Calculations on HfGeO4 (space group I41/a) with DFT (r2SCAN) yield a Poisson's ratio (polycrystalline average) of 0.313, an elastic modulus C$_{11}$ of 447 GPa, an elastic modulus C$_{12}$ of 190 GPa, an elastic modulus C$_{13}$ of 148 GPa, an elastic modulus C$_{33}$ of 352 GPa and an elastic modulus C$_{44}$ of 83.8 GPa.
With DFT (r2SCAN), we obtain for CsCl-type LaAg (space group No. 221) a Poisson's ratio (polycrystalline average) of 0.353, an elastic modulus C$_{11}$ of 72.9 GPa, an elastic modulus C$_{12}$ of 46.4 GPa, an elastic modulus C$_{13}$ of 46.4 GPa, an elastic modulus C$_{33}$ of 72.9 GPa and an elastic modulus C$_{44}$ of 22.0 GPa. In experiments on LaAg (Pm-3m), the C11 is 60.3 GPa (270 K, elastic constant measurement), the C12 is 43.2 GPa (270 K, elastic constant measurement) and the C44 is 20.9 GPa (270 K, elastic constant measurement).